Formula & Space group & System & observed & Functional & Remark & Highest phonon wavenumber at q = 0 (without LO–TO splitting) [1/cm] \\
\hline
LiZn2GaS4 & I-42m & at 5 GPa & - & r²SCAN & without LO-TO splitting & 462 \\
AgHg2InS4 & I-42m & - & - & LDA & without LO-TO splitting & 315 \\
zincblende CuO & - & - & CuO (monoclinic tenorite, C2/c): highest zone-centre phonon = 633.5 cm⁻¹ (powder, in situ Raman) & PBEsol & without LO-TO splitting & 330 \\
GaIn5Se3S3 & P3m1 & - & - & HSE06+D3(BJ) & without LO-TO splitting & 298 \\
In3GaAs4 & Pmm2 & - & - & PBEsol & without LO-TO splitting & 241 \\
CdSc2O4 & P-42m & on the lattice of CdGa2O4 & - & SevenNet-l3i5 (machine-learned potential) & without LO-TO splitting & 676 \\
In3AgLa2 & P3m1 & - & - & r²SCAN & without LO-TO splitting & 153 \\
CaV2O6 & C2/m & -4.5% biaxial strain in the (001) plane & unstrained CaV2O6 (C2/m): highest zone-centre phonon = 958 cm⁻¹ (powder, Raman spectroscopy) & r²SCAN & without LO-TO splitting & 1009 \\
BiPb2Sr & P4/mmm & +1.6% (110) biaxial strain, out-of-plane dimension fixed & - & PBEsol & without LO-TO splitting & 123 \\
Ag2Pd & P-3m1 & - & - & PBEsol & without LO-TO splitting & 186 \\
B4P2AsSb & P-4m2 & - & - & rev-vdW-DF2 & without LO-TO splitting & 729 \\
AuNCO & P21/m & - & - & r2SCAN+D3(BJ) & without LO-TO splitting & 2312 \\